Calculated properties

| Compound | Symmetry | System | Method | Remark | Result | measured |
|---|---|---|---|---|---|---|
| Ge3Sn3N8 | P-6 | - | PBEsol | - | formation energy 0.04 eV per atom | - |
| CaIn2SbP | No. 186 | - | PBE | - | elastic constant C44 22.89 GPa; Poisson's ratio (Hill average) 0.259; longitudinal speed of sound in a polycrystal 3.906 km/s; transverse speed of sound in a polycrystal 2.227 km/s; elastic Debye temperature 239.3 K | - |
| ordered Ge0.125Si0.875C | No. 156 | - | GFN1-xTB (tight binding) | - | volume 11.4 Å³ per atom | - |
| ordered Sn0.5Ge0.5S | No. 11 | - | HSE06@PBE | - | theoretical smallest direct gap 1.532 eV | - |
| ordered Zr0.5Ti0.5Si2 | No. 12 | (100) plane strained biaxially by +1.6% | PBEsol | - | longest distance from Si to its first shell of neighbours 2.880 Å; strain normal to the (100) plane -1.137 % | - |
| PtAsF | - | 2D sheet, uniaxial strain of +0.75% in the sheet plane, transverse to the shortest primitive vector | PBEsol | - | lowest optical phonon at the zone centre (negative if imaginary) 175.2 cm⁻¹ | - |
| rocksalt hafnium monocarbide | - | - | r2SCAN | - | volume 12.4 Å³ per atom | - |
| Ge3Si3N8 | R3 | - | PBE | - | elastic constant C33 451.8 GPa; elastic constant C44 107.0 GPa; Poisson's ratio (Hill average) 0.264; Vickers hardness (empirical estimate) 18.44 GPa; longitudinal speed of sound in a polycrystal 9.083 km/s; transverse speed of sound in a polycrystal 5.145 km/s | - |
| TaNbCN | P4/mmm | - | r2SCAN | - | density of states within about 0.2 eV of the Fermi level 0.393 states/eV per atom; mean Fermi velocity 8.574 10⁵ m/s | - |
| ZrSiC2 | No. 8 | -2% [001] uniaxial strain | PBE | - | lattice constant a 27.29 Å; lattice constant b 3.264 Å; lattice constant c 5.451 Å; density 4.902 g/cm³; mean distance to the nearest neighbour 1.986 Å; shortest distance from Si to its first shell of neighbours 1.799 Å | - |
| ordered Cd0.5Zn0.5S0.75Se0.25 | No. 156 | (0001) plane strained biaxially by +3% | PET-OMAD-S (machine-learned potential) | - | energy relative to the unstrained cell 12.43 meV/atom; mean in-plane stress, positive in tension 2.810 GPa | - |
| ordered In0.75Ga0.25Se0.5S0.5 | No. 156 | - | PBE+D3(BJ) | - | lowest optical phonon at the zone centre (negative if imaginary) 20.07 cm⁻¹ | - |
| Al2CTe | No. 160 | -3% [1-100] uniaxial strain | PBEsol | - | lattice constant c 20.14 Å; density 4.323 g/cm³; mean distance to the nearest neighbour 2.130 Å; shortest distance from Al to its first shell of neighbours 1.933 Å; longest distance from Al to its first shell of neighbours 2.093 Å; mean transverse strain 0.575 % | - |
| β-silver(I) iodide | - | - | PBE | - | volume 37.7 Å³ per atom | volume 34.03 Å³/atom (diffraction) |
| ZrMoN2 | No. 187 | (0001) plane strained biaxially by +0.5% | PBEsol | - | strain normal to the (0001) plane -0.270 % | - |
| Ag2CuSn | No. 187 | at p = 8 GPa | r2SCAN | - | volume 16.8 Å³ per atom | - |
| Hf3SnO8 | No. 115 | - | r²SCAN+SOC | - | theoretical band gap 3.26 eV | - |
| ordered W0.25Mo0.75Te2 | No. 25 | uniaxial strain ∥ [001]: +2%, transverse dimensions constant | rev-vdW-DF2 | - | mean distance to the nearest neighbour 2.736 Å; shortest distance from Mo to its first shell of neighbours 2.734 Å; longest distance from Mo to its first shell of neighbours 2.750 Å | - |
| In4N3As | No. 38 | (010) plane strained biaxially by -2% | PBEsol | - | density of states within about 0.2 eV of the Fermi level 0.124 states/eV per atom | - |
| ordered InGa0.5Al0.5O3 | No. 8 | - | PBE | - | theoretical smallest direct gap 1.491 eV | - |
| In7Sb | No. 187 | - | TPSS | doubtful | density of states within about 0.2 eV of the Fermi level 0.520 states/eV per atom | - |
| CsCeO2 | No. 123 | - | LDA | - | lattice constant a 4.379 Å; lattice constant c 4.433 Å; density 5.960 g/cm³; mean distance to the nearest neighbour 2.421 Å; shortest distance from Ce to its first shell of neighbours 2.189 Å; longest distance from Ce to its first shell of neighbours 2.189 Å | - |
| ordered Si0.5Ge0.5 | No. 166 | - | PBEsol | - | theoretical band gap 0.33 eV | Si0.5Ge0.5 (alloy, amorphous): optical gap 1.45 eV (film, hydrogenated a-Si,Ge:H, about 50 at.% Ge, glow discharge, Tauc plot) |
| ScAlBi2 | No. 160 | - | PBEsol | doubtful: the gap is so narrow that the bands may be inverted | hole mass (harmonic mean over directions) 0.221 m_e | - |
| ordered Sn0.625Ge0.375 | No. 8 | - | PBEsol | - | density of states within about 0.2 eV of the Fermi level 0.072 states/eV per atom | - |
| MgScGaSnN4 | No. 6 | - | r2SCAN | - | lowest optical phonon at the zone centre (negative if imaginary) 105.9 cm⁻¹ | - |
| RhCo4Ag | No. 174 | (10-10) plane strained biaxially by +3% | PBE | doubtful | energy relative to the unstrained cell 20.27 meV/atom | - |
| HgCd2Zn2S5 | R3m | +1% biaxial strain in the (0001) plane | PBE | - | theoretical smallest direct gap 0.651 eV | - |
| cubic cadmium(II) sulfide | No. 216 | - | LDA | - | shear modulus (Hill average) 18.74 GPa; Young's modulus (Hill average) 51.56 GPa; elastic constant C11 82.67 GPa; elastic constant C12 62.12 GPa; elastic constant C44 28.00 GPa | CdS (P63mc): Young's modulus 42 GPa; CdS (hexagonal, P63mc): shear modulus 15 GPa (293 K, polycrystal average from single-crystal data) |
| Ag2FBr | No. 129 | - | PBE+D3 | - | mean electron effective mass 0.28 electron masses | - |
| Gd4Co2In5 | No. 10 | - | PBE+U | - | net magnetic moment 2.52 μB per atom | - |
| ordered Mg0.5Zn0.5O | No. 8 | +1% [100] uniaxial strain | rigid-ion Morse (force field) | - | energy relative to the unstrained cell 0.338 meV/atom; uniaxial stress, positive in tension 0.900 GPa | - |